Computed values

| crystal | symmetry | case | theory | remark | result | experimental value |
|---|---|---|---|---|---|---|
| rhombohedral RbFeF6 | R-3m | - | DFT (r2SCAN) | - | E_form -2.35 eV/atom | - |
| tetragonal Hf2Fe2Ir2InGa | P-4m2 | - | PET-OMat-S (machine-learned potential) | - | E_form -0.47 eV/atom | - |
| orthorhombic Ta4CoNi | Cccm | - | DFT-LDA | doubtful: it includes the strain energy of another functional's geometry | energy relative to the Cmme ordering -3.323 meV/atom | - |
| tetragonal La3Mg4Y | P4/mmm | - | DFT (PBEsol) | without LO-TO splitting | highest optical phonon frequency at Γ 215 cm-1 | - |
| monoclinic ZnN6 | C2 | 4 GPa | TPSSh | - | calculated direct gap E_g,dir 3.899 eV; median of the optical transition energies 6.800 eV | - |
| cubic LaC2 | Fm-3m | - | MACE-MPA-0 (machine-learned potential) | - | volume per atom 17.5 Å³ per atom | LaC2 (I4/mmm): volume 16.95 Å³/atom (diffraction) |
| CaPtGe2 | R-3m | - | hybrid DFT (HSE06) | doubtful: it includes the strain energy of another functional's geometry | E_form -0.72 eV/atom | - |
| monoclinic In5GaAl2N2P6 | Cm | +2% axial strain in the [001] direction | DFT (PBEsol) | - | volume per atom 21.0 Å³ per atom | - |
| orthorhombic RuSb | Pnma | +2.4% equibiaxial strain in (010) | vdW-DF2 | - | volume per atom 21.3 Å³ per atom | unstrained RuSb (Pnma): volume 18.15 Å³/atom (diffraction) |
| orthorhombic BaPbPCl | Pmm2 | - | DFT-LDA | doubtful: it includes the strain energy of another functional's geometry | E_form -1.03 eV/atom | - |
| Ti5Mo3C2N2 | C2 | - | hybrid DFT (HSE06) | - | calculated E_gap 0.00 eV | - |
| rock-salt InN | - | -0.8% equibiaxial strain in (001) | GFN1-xTB (tight binding) | without LO-TO splitting | highest optical phonon frequency at Γ 272 cm-1 | InN (F-43m): highest zone-centre phonon 457 cm⁻¹ (film, Raman scattering) |
| As2SSe2 | C2/m | at 0.5 GPa | r2SCAN+D3(BJ) | - | hole conductivity effective mass (directional harmonic mean) 0.439 m0; median of the optical transition energies 3.046 eV | - |
| cubic double perovskite Ba2ZnUO6 | - | - | hybrid DFT (HSE06) | - | E_form -2.89 eV/atom | - |
| δ-Al3Ni2 | P-3m1 | - | optB88-vdW+SOC | - | mean density of states in a window of roughly ±0.2 eV centred on E_F 0.263 states/eV per atom | - |
| cubic Ti3Si | Pm-3n | - | DFT (PBEsol) | - | E_form -0.50 eV/atom | - |